Within DFT (PBE), LaAlH6 (R-3m, #166) (+1% (0001) biaxial strain) is found to have a total energy per atom referenced to zero strain of 0.869 meV/atom and a mean in-plane normal stress in the tension-positive convention of 1.387 GPa.
AuBr (P42/ncm, #138) was studied in PBE+D3(BJ), where its CBM effective mass equals 0.72 m_0.
Within revTPSS, GeSi3O8 (P3m1) (remark: doubtful: it includes the strain energy of another functional's geometry) is found to have a formation energy of -2.43 eV per atom.
Within SevenNet-l3i5 (machine-learned potential), CaZn3O4 (P3m1, #156) is found to have a C44 of 12.28 GPa, a Poisson's ratio from the Hill-averaged bulk and shear moduli of 0.399, a polycrystalline longitudinal elastic wave velocity vl of 5.535 km s⁻¹, an aggregate shear-wave velocity VS of 2.266 km s⁻¹ and a Debye temperature from elastic constants of 319.4 K.
LaYAl2O6 (P-3m1) (on the lattice of LaScAl2O6) was studied in SCAN, where its CBM effective mass equals 0.42 m_0.
Hf4Si3Ge (P2/m, #10) was studied in PET-OMat-S (machine-learned potential), where its B0 equals 118 GPa.
Within LAK, Co2Al13Cd (Amm2) is found to have an electronic density of states near the Fermi level (within about 0.4 eV) of 0.465 states/eV per atom.
Cr2MnSb3 (P-3m1) (+1% biaxial strain in the (0001) plane) was studied in DFT (LDA), where its electronic density of states near the Fermi level (within about 0.4 eV) equals 0.742 states/eV per atom, its degree of spin polarisation around EF equals 4.64 % and its maximum local spin moment equals 2.709 μB.
Sr2HfSnO6 (Fm-3m, #225) was studied in DFT (PBE), where its average distance from each atom to its closest neighbor equals 2.230 angstrom.
Within CHGNet 0.3.0 (machine-learned potential), Co3Ni3PdZn (P4mm, #99) (-1.5% (110) biaxial strain) is found to have an atomic volume of 11.8 Å3/atom.
PtRu2NiSi4 (Pm) was studied in DFT (PBEsol), where its atomic volume equals 13.3 Å3/atom.
In experiments on Hf3N4 (I-43d), the volume is 10.75 Å³/atom (diffraction). cubic Hf3N4 (I-43d, #220) was studied in DFT (PBEsol), where its atomic volume equals 10.4 Å3/atom.
Within r2SCAN+D3(BJ), LiCaAlF6 (P312, #149) (remark: doubtful: it includes the strain energy of another functional's geometry) is found to have a formation energy of -3.86 eV per atom.
BaYV2O6 (P-1) was studied in DFT (r2SCAN), where its maximum local spin moment equals 1.700 μB.
ZrSnS3Se (P3m1, #156) (at a pressure of 1.5 GPa) was studied in PBE+D3(BJ), where its length of lattice vector a equals 3.649 angstrom, its lattice parameter c equals 11.45 angstrom, its density ρ equals 4.846 g/cm^3, its average distance from each atom to its closest neighbor equals 2.577 angstrom, its minimum first-shell distance around Se equals 2.679 angstrom and its longest Se bond length in the first coordination shell equals 2.679 angstrom.
TlInClBr (P4mm, #99) (-1% strain applied along the [001] axis) was studied in DFT (LDA), where its atomic volume equals 26.8 Å3/atom.